{"formula": "ReSrO3", "sg": "Cmc2_1", "xc": "DFT (r2SCAN)", "magnetization M [μB/atom]": 0.00}
{"formula": "Y3Ni2Al3O12", "sg": "Ia-3d", "xc": "DFT (r2SCAN)", "magnetization M [μB/atom]": 0.30}
{"formula": "CuBa2Te3", "sg": "C2/m", "xc": "DFT (r2SCAN)", "magnetization M [μB/atom]": 0.00}
{"formula": "Ir2CoNiO6", "sg": "P-1", "xc": "r²SCAN+U", "magnetization M [μB/atom]": 0.00}
{"formula": "V2ZrO4", "sg": "Fd-3m", "xc": "r²SCAN+U", "magnetization M [μB/atom]": 0.00}
{"formula": "ScMnNaO3", "sg": "R3m", "xc": "r²SCAN+U", "magnetization M [μB/atom]": 0.00}
{"formula": "Mg2Sc2O5", "sg": "P21/c", "xc": "DFT (r2SCAN)", "magnetization M [μB/atom]": 0.00}
{"formula": "Mo6CoZn5O24", "sg": "P-4m2", "xc": "r²SCAN+U", "remark": "the magnetic order is undecided", "magnetization M [μB/atom]": 0.08}
{"formula": "RhCa2O5", "sg": "Pnma", "xc": "DFT (r2SCAN)", "magnetization M [μB/atom]": 0.00}
{"formula": "MoZn3O5", "sg": "Pca2_1", "xc": "DFT (r2SCAN)", "magnetization M [μB/atom]": 0.00}
{"formula": "tetragonal CoRh2Sb", "xc": "DFT (r2SCAN)", "magnetization M [μB/atom]": 0.55, "experimental value": "saturation moment per atom = 0.65 μB (tetragonal D0_22 Heusler, single crystal, 2 K, magnetometry)"}
{"formula": "Al4Mo3B2", "sg": "P2_1/m", "xc": "DFT (r2SCAN)", "magnetization M [μB/atom]": 0.00}
{"formula": "NiBa5O2", "sg": "P-3m1", "xc": "DFT (r2SCAN)", "remark": "the magnetic order is undecided", "magnetization M [μB/atom]": 0.01}
{"formula": "AsTeO4Br", "sg": "Pnma", "xc": "r²SCAN+rVV10", "magnetization M [μB/atom]": 0.00}
{"formula": "V2Mg3O5", "sg": "Immm", "xc": "r²SCAN+U", "magnetization M [μB/atom]": 0.00}
{"formula": "ZnSr2SiS5", "sg": "P4/nmm", "xc": "DFT (r2SCAN)", "magnetization M [μB/atom]": 0.00}
{"formula": "Cu4GeO4", "sg": "C2/m", "xc": "DFT (r2SCAN)", "remark": "the magnetic order is undecided", "magnetization M [μB/atom]": 0.11}
{"formula": "CaC2 (calcium carbide)", "sg": "P2", "xc": "DFT (r2SCAN)", "magnetization M [μB/atom]": 0.00}
{"formula": "PdYGe", "sg": "Pmmn", "xc": "DFT (r2SCAN)", "magnetization M [μB/atom]": 0.00}
{"formula": "Sr2O4", "sg": "C2/m", "xc": "DFT (r2SCAN)", "magnetization M [μB/atom]": 0.00}
{"formula": "ZnBe12Ba", "sg": "Fm-3c", "xc": "DFT (r2SCAN)", "magnetization M [μB/atom]": 0.00}
{"formula": "Ca2SiO4 (dicalcium silicate)", "sg": "Pna2_1", "xc": "DFT (r2SCAN)", "magnetization M [μB/atom]": 0.00}
{"formula": "RuBa3LiO6", "sg": "R-3c", "xc": "DFT (r2SCAN)", "magnetization M [μB/atom]": 0.00}
{"formula": "Lu2In3P5", "sg": "R3m", "xc": "r²SCAN+rVV10", "magnetization M [μB/atom]": 0.00}